How well do first-principles methods describe C4H3N2O3PZn (P21/c)?

Volume: calculated: r²SCAN+rVV10 10.48 Å³/atom | lab: 11.05 Å³/atom (293 K, diffraction)